With GGA-PBEsol, we obtain for the (311) surface of Ni4B3 (nickel boride) (space group Pnma, #62) (no spin) a surface energy per unit area of 2.58 J m⁻².
With HSE, we obtain for Ba5Zn2B4O12F2 (space group C2/c, #15) a computed direct band gap of 5.46 eV, a computed fundamental gap including spin–orbit effects of 5.40 eV, a volumetric mass density of 4.95 g/cm^3 and a formation energy ΔEcp relative to the most competing phases of 7 meV per atom.
Calculations on PdRh3La2NaGe3 (space group P-4m2, #115) with r²SCAN yield a magnetic moment of 0.00 μB/atom.
With HSE, we obtain for Hf3SnO8 (hafnium tin oxide) (space group P2, #3) a smallest vertical energy difference, up to 5 eV, between the electron band and the next band near the conduction band edge in HSE06 of 1.11 eV.
Calculations on Pb11Cs12GeBr24Cl12 (space group Cm, #8) with HSEsol yield a computed bandgap of 3.59 eV.
With r²SCAN, we obtain for CaCuSi2 (space group P21/m) a volumetric mass density of 3.77 g/cm^3, a formation energy ΔEcp relative to the most competing phases of 34 meV per atom, a cohesive energy per atom of 4.26 eV atom⁻¹ and a density of states at the Fermi level of 0.17 per eV per atom.
Calculations on 1T-MoS2 (space group P-3m1) with optB86b-vdW yield a formation energy per atom of -0.69 eV atom⁻¹. When MoS2 (P63/mmc) is measured, the formation enthalpy is -275.7 kJ/mol (298 K).
Calculations on the (130) surface of Sc3Te (scandium telluride) (space group Cmcm, #63) with GGA-PBEsol yield a work function of 3.34 eV.
With r²SCAN, we obtain for La3Ga intermetallic (space group Pm-3m, #221) a bulk modulus B of 41 GPa.
Calculations on Cs2RbYF6 (space group Fm-3m) with r²SCAN yield a G of 12 GPa and an E of 32 GPa.
Calculations on a neutral lithium vacancy defect (Vac_Li) in layered MnLi2O3 (space group C2/m, #12) with r²SCAN yield a vacancy-induced change in total magnetic moment of 0.85 μB.
With r²SCAN, we obtain for Fe2CoAl4 intermetallic (space group I4/mmm, #139) a volumetric mass density of 4.90 g/cm^3, a formation energy ΔEcp relative to the most competing phases of 122 meV per atom, a cohesive energy per atom of 4.27 eV atom⁻¹ and a density of states at the Fermi level of 0.47 per eV per atom.
With r²SCAN, we obtain for interstitial O in Ni13Pt2 (space group P-1) a binding energy of a single interstitial O atom of 0.65 eV, a relaxation volume of one O interstitial of 6.5 Å³ and a total magnetic moment of the cell with one extra O atom relative to the pristine cell of 0.48 μB.
Calculations on BeSiAsP (space group I2_12_12_1, #24) with HSE yield a magnetic moment of 0.00 μB/atom.
With GGA-PBEsol, we obtain for the (10-10) surface of LiCu2Sn (space group P63/mmc) a work function of 3.31 eV.
Calculations on trirutile WV2O6 with r²SCAN yield a bulk modulus B of 223 GPa.
Calculations on Sc5SbSe5 (space group C2/m, #12) with r²SCAN yield an elongation of the crystal's equilibrium form of 1.03, a flatness of the crystal's equilibrium form of 1.2, a Wulff area ratio A_{hkl}/A_total for the dominant form of 38 %, a mean specific surface energy of the Wulff polyhedron of 0.469 J m⁻², an E_f of a 5 nm nanoparticle of -1.662 eV atom⁻¹ and a sphericity (Wulff construction) of 0.81.
With r²SCAN, we obtain for Sc4TiN4 (scandium titanium nitride) (space group I4/m, #87) a bulk modulus B of 177 GPa.
Calculations on the (0001) surface of Ni2Al intermetallic (space group P-3m1, #164) (no spin) with r²SCAN yield a surface energy per unit area of 2.18 J m⁻².
Calculations on Sc4Pd2In5 intermetallic (space group Pbam, #55) with r²SCAN yield a bulk modulus B of 80 GPa.
Calculations on DyPt2In intermetallic (space group P6_3/mmc, #194) with r²SCAN+rVV10 (remark: 4f moments left out) yield a magnetic moment of 0.00 μB/atom.
With r²SCAN+rVV10, we obtain for Sc2NiGe (scandium nickel germanide) (space group P2_1/m, #11) a volume per atom of 17.8 Å^3/atom.
Calculations on CaGa2 (space group P63/mmc) with r²SCAN yield a computed bandgap of 0.00 eV.
With r²SCAN+rVV10, we obtain for the (111) surface of Lu2MgTe4 (lutetium magnesium telluride) (space group Fd-3m, #227) a surface energy per unit area of 0.67 J m⁻².
With r²SCAN+D4, we obtain for HgC4N2H14Cl4 (space group P2_1/c, #14) a bulk modulus B of 20 GPa.
Calculations on Ti3PN (space group Cmcm) with r²SCAN yield a volume per atom of 12.6 Å^3/atom.
With r²SCAN, we obtain for ZrNiSb (zirconium nickel antimonide) (space group Pnma, #62) a G of 59 GPa and an E of 156 GPa.
With r²SCAN, we obtain for Mg2Ag6Ga3 intermetallic (space group P-1, #2) a volumetric mass density of 7.75 g/cm^3, a formation energy ΔEcp relative to the most competing phases of 32 meV per atom, a cohesive energy per atom of 2.71 eV atom⁻¹ and a density of states at the Fermi level of 0.24 per eV per atom.
With r²SCAN, we obtain for Zr2Ni2Pd (space group P4/mbm) a volume per atom of 15.9 Å^3/atom.
Calculations on Sr4SnAs4 (strontium tin arsenide) (space group P-43n, #218) with r²SCAN+rVV10 yield a volumetric mass density of 4.64 g/cm^3, a formation energy ΔEcp relative to the most competing phases of 13 meV per atom and a cohesive energy per atom of 3.79 eV atom⁻¹.
Calculations on Sr32HfV7N32 (space group P1) with r²SCAN yield a volumetric mass density of 4.65 g/cm^3, a formation energy ΔEcp relative to the most competing phases of 22 meV per atom and a cohesive energy per atom of 4.58 eV atom⁻¹.
Calculations on Y2Ca3Si3O12 (space group Ia-3d, #230) with r²SCAN yield a bulk modulus B of 127 GPa.